Calculated properties

EAM (force field) predicts that Ni₃Ag₂PtCu₉ (Cm) has a volume per atom of 12.7 Å^3/atom.
DFT (r2SCAN) predicts that NbSn₂ (Fddd) (+0.8% biaxial strain in the (001) plane) has a volume per atom of 22.8 Å^3/atom. In the lab, unstrained NbSn2 (Fddd) shows a volume of 22.19 Å³/atom (diffraction).
DFT-PBEsol gives Ga2Se3 (P61) (+1% biaxial strain in the (10-10) plane) a volume per atom of 25.0 Å^3/atom. Experimentally, unstrained Ga2Se3 (Cc) has a volume of 24.56 Å³/atom (diffraction).
DFT (r2SCAN) gives Ga₂Al₄N₃P₃ (P3m1) a volume per atom of 15.1 Å^3/atom.